First-principles data

Formula; Symmetry; System; measured; Theory; Remark; Result
BiPt₂Te₃; P3̄m1, trigonal; tin-on-bismuth substitution (SnBi), 1 out of 6; -; r2SCAN+D3(BJ)+SOC; -; density of states within about 0.4 eV of the Fermi level 0.351 states/eV per atom
Cr3Si-type SnMo₃; -; lanthanum-on-molybdenum substitution (LaMo), with 4.17% lanthanum; -; r2SCAN+D3(BJ)-ATM; -; density of states within about 0.4 eV of the Fermi level 0.556 states/eV per atom
α-cobalt; P6₃/mmc, hexagonal; -; ordered moment 1.71 μB (powder, for Co); r2SCAN-L; -; "density of states within about 0.4 eV of the Fermi level 0.870 states/eV per atom; spin polarisation near the Fermi level -65.98 %; largest spin moment on one atom 1.657 μB"
rock-salt ZrN; Fm-3m; Ru substituting for Zr, 3.7% Ru; -; rev-vdW-DF2; -; density of states within about 0.4 eV of the Fermi level 0.351 states/eV per atom
GaAl₃Hf₈S₂; P1, triclinic; -; -; r2SCAN; -; "density of states within about 0.4 eV of the Fermi level 0.492 states/eV per atom; energy of mixing from Hf4Ga2S and Hf4Al2S in the C2/m structure 5.411 meV/atom"
MnAl; P4/mmm; In substituting for Al, 1 in 16; -; HSE06; -; "density of states within about 0.4 eV of the Fermi level 0.431 states/eV per atom; spin polarisation near the Fermi level -47.19 %; net spin moment of the cell 54.11 μB; largest spin moment on one atom 3.589 μB"
La2RhPtZn4; Amm2; neutral La vacancy (13-fold site), 32-atom cell; -; r2SCAN; -; density of states within about 0.4 eV of the Fermi level 0.457 states/eV per atom
Ta₅As₂P₃; P6̄m2, hexagonal; antimony-on-phosphorus substitution (SbP) (site 2 of 2), 1 out of 9; -; r2SCAN+SOC; -; density of states within about 0.4 eV of the Fermi level 0.159 states/eV per atom
RuCoGaSi; F-43m; -; -; BLYP; -; density of states within about 0.4 eV of the Fermi level 0.452 states/eV per atom
CuPt₄Ca₂Si₃; P4̄m2, tetragonal; -; -; r2SCAN+SOC; -; density of states within about 0.4 eV of the Fermi level 0.487 states/eV per atom
SrAuP; Immm; S substituting for P, 1 in 8; -; GAM; -; density of states within about 0.4 eV of the Fermi level 0.138 states/eV per atom
SrPt3P; C2/m; Ba substituting for Sr, 1 in 6; -; HSE06; doubtful: the cells may differ in a second way, such as a distortion that only some of them made, so their differences needn't come from the stated change; density of states within about 0.4 eV of the Fermi level 0.237 states/eV per atom
pentavanadium octasulfide (V₅S₈); C2/m, monoclinic; zinc-on-vanadium substitution (Zn_V) (site 1 of 3), 1 out of 10; -; LDA; -; "density of states within about 0.4 eV of the Fermi level 0.682 states/eV per atom; spin polarisation near the Fermi level 9.07 %; net spin moment of the cell 1.122 μB; largest spin moment on one atom 1.297 μB"
Ga₂Pt₂CaBa; P3̄m1, trigonal; -; -; PBEsol; -; density of states within about 0.4 eV of the Fermi level 0.588 states/eV per atom
NiCo₈PdCu; Cm, monoclinic; -; -; HSE06; doubtful: it relaxed to a cell whose proportions differ from the given one's by over 8%; "density of states within about 0.4 eV of the Fermi level 0.279 states/eV per atom; spin polarisation near the Fermi level -23.25 %; largest spin moment on one atom 2.322 μB; energy of mixing from Pd2Co8Ni and Cu2Co8Ni in the C2/m structure -21.50 meV/atom"
CrN; I4/m; Fe substituting for Cr, 1 in 12; -; HSE12; doubtful: the cell isn't fully relaxed; density of states within about 0.4 eV of the Fermi level 0.185 states/eV per atom
α-tin; -; substitutional tellurium impurity (TeSn), 1 out of 32; -; r2SCAN; doubtful; density of states within about 0.4 eV of the Fermi level 0.228 states/eV per atom
Al₄Ag; C2/m, monoclinic; silicon-on-aluminum substitution (SiAl), 1 out of 24; -; PBEsol; -; density of states within about 0.4 eV of the Fermi level 0.367 states/eV per atom
Mo₆Ti₂CN₃; C2, monoclinic; oxygen-on-nitrogen substitution (ON) (next to 6 Mo), 1 out of 9; -; r2SCAN; -; density of states within about 0.4 eV of the Fermi level 0.461 states/eV per atom
Hf2ZrS4Te2; P-3m1; neutral Te-on-S antisite (next to 3 Hf), 36-atom cell; -; vdW-DF; -; density of states within about 0.4 eV of the Fermi level 0.235 states/eV per atom
Ta3Mo3Al2C4; P-3m1; neutral Mo vacancy (3-fold site), 48-atom cell; -; HLE17; -; density of states within about 0.4 eV of the Fermi level 0.460 states/eV per atom
Ag₄SrGe₂; P2/m, monoclinic; neutral silver interstitial (Agᵢ), 28-site supercell; -; HSE06; -; density of states within about 0.4 eV of the Fermi level 0.269 states/eV per atom
In5Ga2Sn4; C2/m; neutral Sn vacancy (8-fold site), 33-atom cell; -; HSE06; -; density of states within about 0.4 eV of the Fermi level 0.414 states/eV per atom
Ga₂ZnCuRh₄; P4/mmm, tetragonal; neutral zinc-on-rhodium antisite (ZnRh), 32-site supercell; -; HSE06; -; density of states within about 0.4 eV of the Fermi level 0.297 states/eV per atom
InPd₁₄Mg; P4/mmm, tetragonal; neutral indium-on-palladium antisite (InPd) (site 4 of 5), 32-site supercell; -; r2SCAN+SOC; -; density of states within about 0.4 eV of the Fermi level 0.998 states/eV per atom
Zn₃La₂Ca; P4/mmm, tetragonal; neutral zinc-site vacancy (VZn) (next to 8 La), 24-site supercell; -; HISS; -; density of states within about 0.4 eV of the Fermi level 0.693 states/eV per atom
MoAs; P3m1; Bi substituting for As, 1 in 18; -; r2SCAN+SOC; -; density of states within about 0.4 eV of the Fermi level 0.464 states/eV per atom
La₈GeSe₄S₃; R3̄m, rhombohedral; -; -; HSE06; -; "density of states within about 0.4 eV of the Fermi level 0.367 states/eV per atom; shear modulus (Hill average) 41.50 GPa; Young's modulus (Hill average) 105.0 GPa; elastic constant C11 127.9 GPa; elastic constant C12 39.35 GPa; elastic constant C13 57.36 GPa"
Ru₂CaP₂; I4/mmm, tetragonal; neutral interstitial carbon (Cᵢ), 25-site supercell; -; r2SCAN; -; density of states within about 0.4 eV of the Fermi level 0.322 states/eV per atom
NbTaN₂; P3m1, trigonal; oxygen-on-nitrogen substitution (ON) (site 3 of 8), with 3.12% oxygen; -; PBEsol; -; density of states within about 0.4 eV of the Fermi level 0.176 states/eV per atom
Ti₃ZrC₂; P3̄m1, trigonal; nitrogen-on-carbon substitution (NC) (next to 6 Ti), 1 out of 12; -; LDA; -; density of states within about 0.4 eV of the Fermi level 0.881 states/eV per atom
Rh₆In₃B₂Sn₂; P6̄2m, hexagonal; neutral indium-on-tin antisite (InSn), 26-site supercell; -; LDA; -; density of states within about 0.4 eV of the Fermi level 0.395 states/eV per atom